Simulation summary

| compound | symmetry | expt. | functional | remark | high-frequency dielectric constant ε<sub>∞</sub> |
|---|---|---|---|---|---|
| sillenite Bi<sub>12</sub>GeO<sub>20</sub> | - | - | r2SCANh | - | 5.36 |
| o-terbium manganite | - | electronic permittivity 5.4 (orthorhombic perovskite, single crystal, along c, fit to infrared reflectivity) | PBEsol+U | on the crystal relaxed again in that, with a U of 3.9 eV on Mn | 6.50 |
| rock-salt rubidium iodide | - | electronic permittivity 2.59 | DFT-LDA | - | 3.04 |
| manganocolumbite (manganese niobate) | - | - | PBE0 | - | 4.70 |
| perovskite KMgF3 | Pm-3m | electronic permittivity 1.85 (single crystal, infrared reflectivity at room temperature) | B3LYP | - | 1.98 |
| BaGa<sub>2</sub>Ge<sub>2</sub>O<sub>8</sub> | P2<sub>1</sub>/c | - | DFT (PBE) | - | 3.07 |
| sodium tungstate (Na<sub>2</sub>WO<sub>4</sub>) | Fd-3m | - | B3LYP | - | 2.63 |
| spinel cadmium chromite | - | electronic permittivity 4.6 (cubic spinel, single crystal, infrared reflectivity fit) | DFT (PBE) | - | 6.15 |